Calculated properties

Calculations on trigonal Mo1 Ta2 (space group P$\bar{3}$m1) with BEEF-vdW yield a bulk modulus of 214 GPa.
Calculations on tetragonal Fe1 Pd1 (space group I4$_1$/amd) with HSE06 yield a density of states N(E) averaged over approximately E$_F$ ± 0.2 eV of 0.657 states/eV per atom, a DOS spin polarization near E$_F$ of -65.39 % and a highest spin magnetic moment among all atomic sites of 3.519 μB. Experimentally, Fe1 Pd1 (CuAuI type, P4/mmm) has an ordered moment of 2.85 μB (for Fe).
Calculations on tetragonal P1 Ta1 (space group I4$_1$md) (uniaxially strained by -3.6% along [001], zero transverse strain) with vdW-DF2 (remark: without LO-TO splitting) yield an ω$_{max}$(Γ) of 402 cm^-1. As measured, unstrained P1 Ta1 (non-centrosymmetric body-centred tetragonal (NbAs type), I41md) has a highest zone-centre phonon of 410.9 cm⁻¹ (single crystal, 300 K, polarized micro-Raman).
With LDA, we obtain for cubic Ir3 Ru1 Sr8 (space group Pm$\bar{3}$m) (remark: doubtful: it includes the strain energy of another functional's geometry) a heat of formation of 0.07 eV/atom.